Q: What does LDA give for a neutral S-site vacancy (V_S) in NaMgSO4F (C2/c) (32-atom host supercell, chemical potentials taken from the elemental phases) (remark: doubtful: it includes the strain energy of another functional's geometry)?
A: The formation energy E_f is 14.31 eV.

Task: estimate the r²SCAN+SOC result for BaPt2GeBi (P21/m).
Answer: atomic volume 23.5 Å³/atom

Q: What does HSE give for Te replacing Se (Te_Se) (next to 1 Cd and 3 Hg) in Cd7HgS6Se2 (P3m1) (on 1 of 6 sublattice sites)?
A: The theoretical max. energy gap near E_F is 0.925 eV and the theoretical ε(lowest unoccupied) − ε(highest occupied) is 0.925 eV.

Task: estimate the GGA-PBEsol result for SrMgCu2Zn2 (P-3m1).
Answer: ΔH_f -0.15 eV atom⁻¹

Task: estimate the HISS result for the Ti2BN(001) surface (Cmcm) (4.5 Å thick).
Answer: theoretical band gap 0.00 eV

Q: What does HSE give for a (110) film of ThSb (about 11 Å thick, with La for the outermost Th)?
A: The theoretical band gap is 0.00 eV.

Task: estimate the HSE12 result for Co replacing Sn (Co_Sn) in rocksalt stannous selenide (Co doping level: 3.7%).
Answer: largest atomic spin magnetic moment 2.763 μB

Q: What does r²SCAN give for the 2H-aluminum monophosphide(11-20) surface (11.6 Å thick)?
A: The surface energy γ is 0.95 J/m².

Q: What does HSE12s give for the Ru5PdGa6(001) surface (Immm) (19.1 Å thick)?
A: The theoretical band gap is 0.00 eV.

Task: estimate the r²SCAN result for S replacing O (S_O) in tetragonal spinel CuRh2O4 (on 1 of 16 sublattice sites).
Answer: a 6.134 Å, cell parameter along the c axis 8.404 Å, average bond length at the dopant site (4 nearest neighbors) 2.191 Å and atomic volume change ΔΩ/Ω_0 2.743 %

Q: What does EV93 give for a neutral Ni-site vacancy (V_Ni) (next to 10 Co and 2 Ni) in Co13Ni3 (Amm2) (supercell of 32 atoms)?
A: The density of states N(E) averaged over approximately E_F ± 0.4 eV is 0.955 states/eV per atom, the spin polarisation of the electronic states near the Fermi level is -70.03 %, the total magnetization of the cell is 46.74 μB and the largest atomic spin magnetic moment is 1.744 μB.

Task: estimate the r²SCAN result for W substituting for Ti (next to 8 Ti) in Ti5Nb2Au (I4/mmm) (1 in 20).
Answer: a 6.458 Å, cell parameter along the c axis 6.466 Å, average bond length at the dopant site (8 nearest neighbors) 2.721 Å and atomic volume change ΔΩ/Ω_0 -0.332 %

Q: What does TM give for AgCu6 (R-3) (remark: doubtful: it includes the strain energy of another functional's geometry)?
A: The ΔH_f is 0.06 eV atom⁻¹.

Task: estimate the WC result for the La2Sb(100) surface (I4/mmm) (6.9 Å thick).
Answer: surface energy γ 1.01 J/m²

Q: What does r²SCAN give for FeTlO3 (R-3) (remark: not the ground state)?
A: The density of states N(E) averaged over approximately E_F ± 0.4 eV is 0.243 states/eV per atom, the spin polarisation of the electronic states near the Fermi level is -62.75 % and the largest atomic spin magnetic moment is 2.374 μB.

Task: estimate the r²SCAN result for a neutral N-site vacancy (V_N) (site 1 of 3) in Sr2LaNbN4 (Pmn2_1) (supercell of 32 atoms) (remark: doubtful: differences from other cells or methods may come from unequal k-meshes, smearings or other settings).
Answer: largest atomic spin magnetic moment 0.039 μB

Task: estimate the r²SCAN result for ZrTiSb2 (P2_1).
Answer: density of states N(E) averaged over approximately E_F ± 0.2 eV 0.470 states/eV per atom

Q: What does r²SCAN give for BaGe3Te2Se2 (Pm) (remark: doubtful: it includes the strain energy of another functional's geometry)?
A: The energy of mixing ΔE_mix (reference states: BaGe3Se4 and BaGe3Te4, both in space group Pm) is -12.80 meV per atom.

Q: What does HSE give for Co replacing Au (Co_Au) (site 1 of 2) in potassium chloroaurate (P2_1/c) (on 1 of 4 sublattice sites) (remark: doubtful)?
A: The theoretical max. energy gap near E_F is 2.350 eV.

Q: What does HSEsol give for the (11-20) surface of YbHgSn (P63mc) (7.2 Å film)?
A: The ionisation energy is 4.25 eV.

Task: estimate the LDA result for the (001) surface of OsAl2 (I4/mmm) (8.3 Å film) (remark: doubtful: it includes the strain energy of another functional's geometry).
Answer: surface energy γ 2.22 J/m²

Task: estimate the HSE result for the TaAsO5(100) surface (P4/n) (13.3 Å thick).
Answer: EA 4.62 eV

Task: estimate the GGA-PBEsol result for Mg replacing In (Mg_In) (next to 6 Cu) in CoCuIn2 (P6/mmm) (on 1 of 18 sublattice sites).
Answer: substitution energy -0.10 eV

Task: estimate the r²SCAN result for the (10-10) surface of BaPdO3 (P63mc) (9.8 Å film).
Answer: surface energy γ 0.55 J/m²

Q: What does HSE give for a neutral Co-site vacancy (V_Co) (site 1 of 2) in martensitic NbCo2Sn (supercell of 32 atoms)?
A: The density of states N(E) averaged over approximately E_F ± 0.4 eV is 0.272 states/eV per atom, the spin polarisation of the electronic states near the Fermi level is 78.06 %, the total magnetization of the cell is 20.94 μB and the largest atomic spin magnetic moment is 1.596 μB.

Task: estimate the r²SCAN result for a neutral O-site vacancy (V_O) (next to 4 Nd) in Nd2Pt2O7 (Fd-3m) (supercell of 44 atoms).
Answer: theoretical max. energy gap near E_F 0.807 eV and theoretical ε(lowest unoccupied) − ε(highest occupied) 0.000 eV

Q: What does GGA-PBEsol give for a neutral Ga interstitial in GaBP2 (Pm) (24-atom cell, from the pure elements)?
A: The formation energy E_f is 4.00 eV.

Q: What does HISS+SOC give for a (110) film of TiRuRhZn (approx. thickness 9 Å, Co instead of the outermost Rh)?
A: The theoretical band gap is 0.00 eV.

Task: estimate the HSE result for LiBiF4 (I4_1/a).
Answer: a 5.288 Å, cell parameter along the c axis 11.25 Å, mass density 6.164 g/cm^3, average nearest-neighbor distance 1.980 Å and min. internuclear distance 1.909 Å
In experiments on it, a = 5.301, c = 11.319 Å (diffraction).

Q: What does HSE give for the NaCeSe2(11-20) surface (R-3m) (12.7 Å thick)?
A: The EA is 2.52 eV.

Task: estimate the HSE result for the Cs2ReFBr5(100) surface (I4mm) (3.7 Å thick) (remark: not the ground state).
Answer: magnetic moment per atom 0.33 μ_B/atom

Q: What does r²SCAN give for a neutral Ru-site vacancy (V_Ru) in CaRu2P2 (I4/mmm) (25-atom host supercell, chemical potentials taken from the elemental phases)?
A: The formation energy E_f is 1.86 eV.